First-principles data

Hg4CdSe2Te3 [Imm2] (+1% biaxial strain in the (010) plane, other dimensions held) was studied in PET-OMat-S (machine-learned potential) (remark: without LO-TO splitting), where its top optical phonon equals 148 cm-1. RaBaSe₂ [R3̄m] was studied in SOGGA, where its elastic constant C13 equals 30.21 GPa, its elastic constant C33 equals 58.28 GPa, its elastic constant C44 equals 31.07 GPa, its Poisson's ratio (Hill average) equals 0.270, its longitudinal speed of sound in a polycrystal equals 3.378 km/s and its transverse speed of sound in a polycrystal equals 1.896 km/s. Within DD-PBE0, BBr₃ [P6₃/m] (under 4 GPa pressure) is found to have a computed smallest direct gap of 5.684 eV. Ba3Hf3Sb2P4 [P-1] was studied in SevenNet-l3i5 (machine-learned potential), where its bulk modulus equals 64 GPa. Within PET-OMat-S (machine-learned potential), half-Heusler ScAuSn [F4̄3m] is found to have a mean lattice thermal conductivity at 300 K of 8.084 W/(m K) and a mean lattice thermal conductivity at 300 K with a single isotope of each element of 8.141 W/(m K). When ScAuSn (F-43m) is measured, the thermal conductivity is 11 W/(m K) (polycrystal, 295 K, less the electrons' part, flash diffusivity with Dulong-Petit heat capacity). Hf4PdIn [P2/m] was studied in DFT (r2SCAN), where its density of states within about 0.4 eV of the Fermi level equals 0.681 states/eV per atom and its highest zone-centre vibration of the computed cell equals 192.0 cm⁻¹. Within SCAN+rVV10, BiCrO₃ [R3̄c] (remark: not the ground state) is found to have a volume of 11.5 Å³/atom. As measured, BiCrO3 (C2/c) has a volume of 11.77 Å³/atom (50 K, diffraction). LiRbHgTe [F-43m] was studied in TASK, where its mean electron mass equals 0.40 m_e. Cu₃PSe₄ [P4̄3m] was studied in hybrid DFT (HSE06) (remark: doubtful: it includes the strain energy of another functional's geometry), where its energy of formation equals -0.21 eV/atom. Within DFT (r2SCAN), Y₂Ga₃N₅ [Imm2] is found to have an energy of formation of -0.98 eV/atom. Sn4SSeTe2 [R-3m] was studied in hybrid DFT (HSE06), where its volume equals 28.8 Å³/atom. K2CaH3F [Immm] (-0.5% biaxial strain in the (001) plane) was studied in DFT (r2SCAN), where its energy relative to the unstrained cell equals 0.219 meV/atom and its mean in-plane stress, positive in tension equals -0.367 GPa.